Al$_3$B$_2$N$_4$P (Imm2, orthorhombic) / PET-OMat-S (machine-learned potential) / V/N 9.9 Å³/atom
AlCuNiIr (F$\bar{4}$3m, cubic) / DFT (PBEsol) / V/N 12.3 Å³/atom
ZnPd$_2$Ba$_6$ (P$\bar{3}$1m, trigonal) / r2SCAN meta-GGA / V/N 47.6 Å³/atom
InGaAsSb (Pmm2) / DFT-LDA / V/N 27.7 Å³/atom
Ir$_6$NbTi$_5$ (Immm, orthorhombic) / MACE-MPA-0 (machine-learned potential) / V/N 15.1 Å³/atom
Rh$_9$TaNp$_2$ (P$\bar{3}$m1, trigonal) / r2SCAN meta-GGA (remark: doubtful) / V/N 15.6 Å³/atom
Sc5SiS4 (I4/m) / HSE06 hybrid DFT / V/N 18.1 Å³/atom
AlPtLi$_2$ (F$\bar{4}$3m, cubic) / PET-MAD-S 1.6 (machine-learned potential) / V/N 13.6 Å³/atom [measured: volume = 13.47 Å³/atom (diffraction)]
Pt$_3$CoPd$_4$Fe (Cm, monoclinic) / EAM (force field) / V/N 14.0 Å³/atom
Cu$_2$SiTe$_3$ (Cm, monoclinic) / DFT (PBEsol) / V/N 25.4 Å³/atom
Fr2NbSeBr5 (I4mm) / r2SCAN meta-GGA / V/N 37.1 Å³/atom
GaInZnMg$_6$ (P$\bar{6}$2c, hexagonal) / DFT (PBEsol) / V/N 20.3 Å³/atom
SnCoHf$_2$ (P2$_1$/m, monoclinic) / DFT (PBEsol) / V/N 19.0 Å³/atom
LiAlSe2 (lithium aluminum selenide) (Pna21, no. 33) / DFT (PBEsol) / V/N 23.0 Å³/atom
LaVOSe2 (C2/m) / r2SCAN meta-GGA / V/N 19.4 Å³/atom [measured: volume = 19.20 Å³/atom (293 K, diffraction)]
RhPt2Ni5 (I4/mmm) / DFT (PBEsol) / V/N 12.1 Å³/atom
Li2MnTeO6 (C2) / DFT (PBEsol) / V/N 10.7 Å³/atom
Ag3ZrSe4 (Fmm2) / DFT (PBEsol) / V/N 26.3 Å³/atom
MgCdZn2O4 (I-4m2) / DFT (PBEsol) / V/N 10.6 Å³/atom
CaSr$_2$Ba$_3$O$_6$ (P$\bar{6}$2m, hexagonal) / rigid-ion Morse (force field) / V/N 18.2 Å³/atom
TiSrBa$_5$O$_8$ (Immm, orthorhombic) / DFT (PBEsol) / V/N 19.1 Å³/atom
Au$_4$Pt$_5$ (I4/mmm, tetragonal) / r2SCAN+SOC / V/N 16.2 Å³/atom
Y3MnAl3SiGe (P-6, #174) / DFT (PBEsol) / V/N 18.9 Å³/atom
Sc2MnCo2Al (C2/m) / PET-OMat-S (machine-learned potential) / V/N 14.7 Å³/atom
Cd$_2$Hg$_6$Se$_3$STe$_4$ (Pm, monoclinic) / Stillinger-Weber (force field) / V/N 30.3 Å³/atom
AlAgSTe (I2$_1$2$_1$2$_1$, orthorhombic) / r2SCAN meta-GGA (remark: doubtful: two programs disagree under PBEsol) / V/N 25.6 Å³/atom
Sn$_4$Cu (P4/nbm, tetragonal) / DFT (PBEsol) / V/N 23.3 Å³/atom
SmLaN$_2$ (P4/mmm, tetragonal) / MACE-MPA-0 (machine-learned potential) / V/N 17.5 Å³/atom
Sn$_3$Ga$_2$InAg$_2$ (C222, orthorhombic) / SevenNet-l3i5 (machine-learned potential) (remark: doubtful: it relaxed to a cell whose proportions differ from the given one's by over 8%) / V/N 23.3 Å³/atom
Ir$_3$Ru$_3$Zr$_2$HfSc$_3$ (Imm2, orthorhombic) / r2SCAN+SOC / V/N 16.9 Å³/atom
SrScCuTe3 (P21/m) / DFT (PBEsol) / V/N 27.7 Å³/atom
InTe (R$\bar{3}$m, rhombohedral) / r2SCAN+D4+SOC / V/N 36.5 Å³/atom [measured: InTe (Fm-3m): volume = 29.22 Å³/atom (diffraction)]